formula  symmetry  case  method  remark  result  measured
BiO<sub>4</sub>Ta  I4<sub>1</sub>/a, #88  constrained to the BiVO<sub>4</sub> lattice  GGA-PBE  -  effective mass of electrons 1.05 m_0  -
ilmenite-type LiNbO3  R-3  -  r²SCAN  doubtful: it includes the strain energy of another functional's geometry  ΔH<sub>f</sub> -2.82 eV/atom  LiNbO3 (hexagonal, R3c): formation enthalpy -1365.2 kJ/mol (298 K)
CoF<sub>6</sub>Ti  P4/mmm, #123  P4/mmm ordered phase, 67% dissimilar pairs  MACE-MPA-0 (machine-learned potential)  -  mean atomic volume 15.5 Å³/atom  -
Mn<sub>2</sub>Ti Laves phase  -  -  GGA-PBEsol  -  crystallographic density D<sub>x</sub> 7.171 g/cm³; mean nearest-neighbour distance 2.441 Å; a-axis lattice constant 4.674 Å; lattice parameter c 7.721 Å; mean distance between the manganese site and the 6 closest atoms 2.359 Å  a = 4.831, c = 7.939 Å (MgZn2 type, X-ray diffraction)
Cd<sub>2</sub>HgS<sub>2</sub>Se  P3m1, #156  2 GPa  GGA-PBE  doubtful: the gap is so narrow that the bands may be inverted  hole effective mass (harmonic mean over directions) 0.124 m_0  -
6H-ZnSe  P63mc  +3% uniaxial strain along [1-100]  GGA-PBEsol  -  hole effective mass (harmonic mean over directions) 0.234 m_0; E<sub>strained</sub> − E<sub>unstrained</sub> 4.600 meV atom⁻¹; longitudinal stress in uniaxial tension (+) or compression (−) 2.376 GPa  unstrained ZnSe (zincblende, F-43m): hole mass 0.6 m_e
vacancy-ordered double perovskite Rb2SnBr6  Fm-3m  +3% biaxial strain in the (110) plane, other dimensions held  GGA-PBEsol  -  E<sub>strained</sub> − E<sub>unstrained</sub> 4.528 meV atom⁻¹; half-trace of the in-plane stress tensor (compression negative) 0.694 GPa  -
C<sub>3</sub>HfNbTa  P3m1, #156  -  GGA-PBE  -  a-axis lattice constant 3.207 Å; lattice parameter c 7.846 Å; crystallographic density D<sub>x</sub> 11.61 g/cm³; mean nearest-neighbour distance 2.254 Å  -
Sr2ZnN2  I4/mmm  -  PET-MAD-S 1.6 (machine-learned potential)  -  mean atomic volume 18.9 Å³/atom  volume 19.24 Å³/atom (diffraction)
GeS<sub>3</sub>Sn<sub>4</sub>Te<sub>2</sub>  Cm, #8  -  DFT-LDA  doubtful: it includes the strain energy of another functional's geometry  ΔH<sub>f</sub> -0.43 eV/atom  -
Sr3MgNb2O9  P-3m1  -  revPBE  -  ΔH<sub>f</sub> -2.79 eV/atom  -
CaI<sub>6</sub>Mg<sub>2</sub>  -  nanosheet  GGA-PBEsol  -  E<sub>vac</sub> − E<sub>VBM</sub> 6.43 eV  -
Re1 S2 Sn1 Te2  #44  (100) in-plane biaxial strain of +1%  PET-OMat-S (machine-learned potential)  -  mean atomic volume 29.1 Å³/atom  -
Ge<sub>3</sub>Ni<sub>3</sub>PtSi  Pm, #6  -  GGA-PBEsol  -  ΔH<sub>f</sub> -0.46 eV/atom  -
Cd<sub>4</sub>KP<sub>3</sub>  R-3m, #166  +1.5% biaxial strain parallel to (0001)  GGA-PBEsol  -  E<sub>strained</sub> − E<sub>unstrained</sub> 3.571 meV atom⁻¹; half-trace of the in-plane stress tensor (compression negative) 1.535 GPa  -
GeMn<sub>2</sub>Ni<sub>4</sub>Zn  C2/m, #12  -  DFT-LDA  doubtful: it includes the strain energy of another functional's geometry  ΔH<sub>f</sub> -0.21 eV/atom  -
C<sub>5</sub>Ta<sub>3</sub>W<sub>2</sub>  I4/mmm, #139  -  PET-OMAD-S (machine-learned potential)  without LO-TO splitting  top zone-centre optical mode 705 cm⁻¹  -
Si<sub>4</sub>Ti<sub>3</sub>V  Pmmm, #47  -1.2% axial strain in the [100] direction  GGA-PBEsol  -  a-axis lattice constant 3.459 Å; length of lattice vector b 4.198 Å; lattice parameter c 7.555 Å; crystallographic density D<sub>x</sub> 4.646 g/cm³; mean nearest-neighbour distance 2.548 Å; shortest Si–neighbor distance in the first coordination shell 2.530 Å  -
hexagonal close-packed Tl  -  -  GGA-PBE  -  elastic constant C<sub>13</sub> 22.03 GPa; elastic constant C<sub>33</sub> 51.16 GPa; elastic constant C<sub>44</sub> 8.22 GPa; Hill-averaged Poisson ratio 0.409; polycrystalline longitudinal sound velocity 1.769 km s⁻¹; v<sub>t</sub> (polycrystal) 0.694 km s⁻¹  C13 29 GPa (single crystal, 300 K), C33 54.9 GPa (α-Tl, hcp), C44 7.3 GPa (hcp, 300 K), Poisson's ratio 0.45 (polycrystal, 295 K), longitudinal speed of sound 1630 m/s (hcp), transverse speed of sound 480 m/s, or 0.48 km/s
Cd<sub>3</sub>GeIn<sub>2</sub>O<sub>8</sub>  Cm, #8  -1.5% biaxial strain parallel to (001)  GGA-PBEsol  -  mean atomic volume 13.4 Å³/atom  -
aragonite-type CO<sub>3</sub>Sr  -  constrained to the CaCO<sub>3</sub> lattice  GGA-PBE  -  hole effective mass (harmonic mean over directions) 2.165 m_0  -
O<sub>2</sub>Th  Fm-3m, #225  +1% biaxial strain parallel to (001)  r2SCANh+SOC  -  theoretical minimum direct energy gap 5.833 eV  unstrained O2Th (Fm-3m): band gap 5.5 eV (approximate)
Ag<sub>4</sub>Mn<sub>2</sub>O<sub>5</sub>Rb<sub>2</sub>  P2<sub>1</sub>/c, #14  -  r²SCAN  -  magnetization M 0.00 μB per atom  -
AsAuCa  P6<sub>3</sub>/mmc, #194  -1% biaxial strain parallel to (10-10)  vdW-DF-cx  without LO-TO splitting  top zone-centre optical mode 233 cm⁻¹  -
Se<sub>6</sub>Sn<sub>2</sub>V  -  nanosheet, biaxial strain ε<sub>∥</sub> = +0.75%  r²SCAN  -  density of electronic states g(E) within roughly 0.2 eV on either side of the Fermi level 0.380 states/eV per atom; spin polarization P close to the Fermi level 72.40 %; largest local spin magnetic moment μ<sub>spin</sub> 1.347 Bohr magnetons  -
BaCd<sub>2</sub>S<sub>3</sub>  Cmmm, #65  1 GPa  GGA-PBEsol  -  mean atomic volume 26.4 Å³/atom  -
AlAs<sub>4</sub>In<sub>6</sub>Sb<sub>3</sub>  Imm2, #44  +0.5% biaxial strain parallel to (001)  DFT-LDA  -  mean atomic volume 29.4 Å³/atom  -
BaNb<sub>3</sub>O<sub>6</sub>  R3m, #160  -1% axial strain in the [0001] direction  GGA-PBEsol  -  density of electronic states g(E) within roughly 0.2 eV on either side of the Fermi level 0.331 states/eV per atom; E<sub>strained</sub> − E<sub>unstrained</sub> 1.446 meV atom⁻¹; longitudinal stress in uniaxial tension (+) or compression (−) -3.955 GPa  -
Bi<sub>2</sub>GeSe<sub>2</sub>Te<sub>2</sub>  -  nanosheet  rev-vdW-DF2  doubtful  E<sub>vac</sub> − E<sub>VBM</sub> 4.84 eV  -
PSc  P6<sub>3</sub>mc, #186  constrained to the InP lattice  DFT-LDA  -  elastic constant C<sub>11</sub> 82.45 GPa; elastic constant C<sub>12</sub> 62.10 GPa; elastic constant C<sub>13</sub> 64.24 GPa; elastic constant C<sub>33</sub> 54.17 GPa; elastic constant C<sub>44</sub> 11.55 GPa  -
GeO<sub>7</sub>Sc<sub>2</sub>Si  Cm, #8  -  DFT-LDA  -  ΔH<sub>f</sub> -3.24 eV/atom  -
Li2IrO3  C2/m  -  GGA-PBE  -  magnetization M 0.16 μB per atom  -